| Formula | Space group | System | measured | Method | Remark | Result |
|---|---|---|---|---|---|---|
| Pt8Co | I4/mmm | - | - | PET-OMat-S (machine-learned potential) | - | VRH shear modulus G 65.63 GPa; E_VRH 179.5 GPa; C11 325.2 GPa; C12 154.7 GPa; C13 197.7 GPa; C33 280.2 GPa |
| PdSrO3 | C2/m | (010) biaxial strain, ε = +2% | - | PBEsol | - | low-frequency dielectric constant 19.5 |
| A15 trichromium silicide | - | (111) biaxial strain, ε = -1% | unstrained Cr3Si (A15, Pm-3n): band gap = 0 eV (metallic, no gap) | HSE06 | - | calculated band-gap energy 0.00 eV |
| Zn2SnMgO4 | Pmm2 | - | - | HSE06 | - | calculated direct band gap 2.225 eV |
| MgYScPt2 | I-4m2 | +1% biaxial strain in the (001) plane | - | PBEsol | - | DOS near E_F (about ±0.2 eV) 0.714 states/eV per atom; strain energy 1.689 meV per atom; average in-plane stress (tensile positive) 1.245 GPa |
| ErGeS | P4/nmm | - | - | LDA (VWN) | - | magnetization M 0.86 μB per atom |
| SnIrMnTi | F-43m | - | - | HSE12 | - | calculated band-gap energy 1.57 eV |
| L12 Mn3Ge | Pm-3m | [001] axis strained uniaxially by +2.4% | - | CHGNet 0.3.0 (machine-learned potential) | - | softest optical mode frequency at q = 0 (negative if unstable) -41.03 1/cm |
| MgY3 | Pm-3m | at the lattice parameters of Y3Al | - | HSE06 | - | calculated band-gap energy 0.00 eV |
| CZSiS | Pc | [100] axis strained uniaxially by +2% | unstrained Cu2ZnSiS4 (wurtz-stannite, Pmn21): smallest direct gap = 3.32 eV (300 K) | vdW-DF3-opt1 | - | calculated direct band gap 1.486 eV |
| Cs2LiLuCl6 | Fm-3m | - | - | HSE06+BSE | doubtful | binding energy E_b of the lowest-energy direct exciton 1.628 eV; lowest dipole-allowed exciton energy 5.329 eV; real part of the complex refractive index at 589 nm with excitonic effects 1.841 |
| MgSc2GeO6 | R3 | on the lattice of MgSc2SnO6 | - | PBEsol | - | low-frequency dielectric constant 20.2 |
| AuAgCs2Te2 | P-6m2 | +1% uniaxial deformation along [0001], cell otherwise fixed | - | r2SCAN | - | softest optical mode frequency at q = 0 (negative if unstable) 29.83 1/cm |
| Mn2La2O3S2 | I4/mmm | - | - | PET-OMat-S (machine-learned potential) | - | incompressibility 79 GPa |
| Ca2H2BrI | P4mm | on the lattice of Sr2H2BrI | - | HSE06 | - | calculated direct band gap 4.532 eV |
| Hf3Al2B4 | R32 | - | - | OFR2 | - | volume 12.3 Å3/atom |
| Ga4InP2As3 | R3m | - | - | r2SCAN | - | ΔH_f -0.44 eV atom⁻¹ |
| Zn2AgPd2Ca | P-3m1 | - | - | BEEF-vdW | - | C33 61.53 GPa; C44 21.20 GPa; Poisson's ratio (Hill) 0.324; longitudinal acoustic velocity (polycrystalline average) 3.603 km s⁻¹; polycrystalline transverse sound velocity 1.839 km s⁻¹; Debye temperature (elastic) 228.9 K |
| In2C3N6 | C2/m | on the lattice of Y2C3N6 | - | evGW0@r²SCAN | - | calculated band-gap energy 1.64 eV |
| Al4In2P3As3 | P3m1 | (0001) biaxial strain, ε = -2% | - | LDA | doubtful: the result may owe much to the strain of another method's geometry | calculated direct band gap 0.670 eV |
| Ga4LaBa | P6/mmm | - | - | PET-OMat-S (machine-learned potential) | - | volume 26.8 Å3/atom |
| KLaS2 | R-3m | +1.5% uniaxial strain along [1-100] | unstrained KLaS2 (R-3m): volume = 28.79 Å³/atom (300 K, diffraction) | PET-OMat-S (machine-learned potential) | - | volume 29.7 Å3/atom |
| NbTaTi2C4 | Pmm2 | - | - | PBEsol | - | a-axis lattice constant 3.095 Å; cell parameter along the b axis 4.379 Å; c 6.176 Å; volumetric mass density 8.285 g/cm3; average nearest-neighbor distance ⟨d_NN⟩ 2.169 Å |
| CdBeO2 | P-4m2 | - | - | PBEsol | - | total-energy difference E − E_Pmn21 75.66 meV per atom |